Simulation summary

Formula	Symmetry	Case	Functional	Remark	Result	expt.
Ca3AsSb	Pmm2	under -1% of biaxial strain in the (001) plane (on the ordered crystal's own axes)	hybrid DFT (HSE06)	-	computed max. energy gap near E_F 1.328 eV; computed energy gap between occupied and unoccupied states 1.328 eV	-
tetragonal Al2AsP	P-4m2	-	DFT-PBE	-	computed max. energy gap near E_F 1.276 eV; computed energy gap between occupied and unoccupied states 1.276 eV	-
beta′-molybdenum trioxide	-	-	DFT (LDA)	-	computed max. energy gap near E_F 1.254 eV; computed energy gap between occupied and unoccupied states 1.254 eV	MoO3 (Pnma): band gap = 2.9 eV (direct)
monoclinic Al5GaN6	Cm	-	DFT-PBEsol	-	computed max. energy gap near E_F 3.534 eV; computed energy gap between occupied and unoccupied states 3.534 eV	-
hexagonal Mg2O8Ti3	P63mc	neutral magnesium vacancy (6-fold site), 26-atom cell	DFT-PBE	-	computed max. energy gap near E_F 2.448 eV; computed energy gap between occupied and unoccupied states 0.000 eV	-
trigonal C5GeSi4	P3m1	aluminum substitutional on germanium, 1 in 4	AM05	-	computed max. energy gap near E_F 1.093 eV; computed energy gap between occupied and unoccupied states 0.000 eV	-
alpha-quartz germanium dioxide	-	-	HSE06@PBE	-	computed max. energy gap near E_F 5.294 eV; computed energy gap between occupied and unoccupied states 5.294 eV	band gap = 6.6 eV (hexagonal, quartz type)
w-BN	P63mc	S substituting for N, 1 in 18	DFT-PBEsol	-	computed max. energy gap near E_F 3.970 eV; computed energy gap between occupied and unoccupied states 0.000 eV	undoped BN (hexagonal, P63/mmc): band gap = 6.4 eV (approximate)
orthorhombic As8CdZn3	C222	neutral zinc vacancy (site 2 of 2), 24-atom cell	DFT-PBEsol	-	computed max. energy gap near E_F 0.379 eV; computed energy gap between occupied and unoccupied states 0.000 eV	-
NaSnP	P63mc	neutral P interstitial, 24-atom cell	LAK	-	computed max. energy gap near E_F 0.695 eV; computed energy gap between occupied and unoccupied states 0.000 eV	undoped NaSnP (P63mc): optical gap = 0.95 eV (from a Tauc plot for an indirect gap, at an unstated temperature, by diffuse reflectance)
rhombohedral AlBi2O6Sc	R3	cadmium substitutional on bismuth (site 1 of 2), 25% Cd	DFT-PBEsol	doubtful	computed max. energy gap near E_F 2.526 eV	-
monoclinic GeO7Sc2Si	Cm	nitrogen substitutional on oxygen (site 3 of 5), 4.76% N	DFT (r2SCAN)	-	computed max. energy gap near E_F 2.389 eV; computed energy gap between occupied and unoccupied states 1.537 eV	-
tetragonal yttrium oxychloride	P4/nmm	neutral chlorine vacancy, 24-atom cell	HSE06@PBE	-	computed max. energy gap near E_F 4.268 eV; computed energy gap between occupied and unoccupied states 0.830 eV; max. atomic spin moment m_s 0.040 μ_B	-
tetragonal InPS4	I-4	-	DFT (LDA)	-	computed max. energy gap near E_F 2.139 eV; computed energy gap between occupied and unoccupied states 2.139 eV	band gap = 3.44 eV
wurtzite SnC	P63mc	-	DFT-PBEsol	-	computed max. energy gap near E_F 0.986 eV; computed energy gap between occupied and unoccupied states 0.986 eV	-
monoclinic O4SiSn	P2	nitrogen substitutional on oxygen (site 5 of 6), 8.33% N	PBE+D3	-	computed max. energy gap near E_F 1.395 eV; computed energy gap between occupied and unoccupied states 0.773 eV	-